Simulation summary

Zn3S2Te [P3m1]
functional: PET-OMat-S (machine-learned potential)
bulk modulus K: 56 GPa

CuSbS2 [C2/c]
functional: PET-OMAD-S (machine-learned potential)
bulk modulus K: 42 GPa
experimental value: CuSbS2 (Pnma): bulk modulus 49 GPa (single crystal, synchrotron single-crystal XRD in neon)